Calculated properties

formula, space group, theory, result, experiment
cubic Cd2Al3O6, #217, r2SCAN with independent particles and HSE06's gap, high-frequency dielectric constant ε∞ in the independent-particle approximation 3.45; constringence 15.1; spread of the absorption onset energy E_onset between polarisations 0.00 eV; linear absorption coefficient at a wavelength of 589 nm 0.00 per μm, -
hexagonal TiAuAl, #194, r2SCAN+rVV10, net magnetic moment μ 0.0 μB/atom, -
orthorhombic ordered Rb0.5Li0.5Br, #63, DFT-r2SCAN, formation energy per atom -1.9 eV/atom, -
hexagonal BaNb3O6, #189, r2SCAN+rVV10, V/N 15 Å3/atom, BaNb3O6 (R3m): volume = 13.19 Å³/atom (diffraction)
hexagonal Sr2PtSiC6, #187, DFT-PBEsol, mass per unit volume 5.36 g/cm3; density of states at the Fermi level 0.36 per eV per atom, -
trigonal NdY2O3Br3, #164, r2SCAN+rVV10, formation energy per atom -3.2 eV/atom, -
cubic RbTlCl2, #225, DFT-r2SCAN, high-frequency relative permittivity 3.62, -
hexagonal Rb2Au3Te3, #189, linear response in PBEsol, EPC constant λ 0.25, -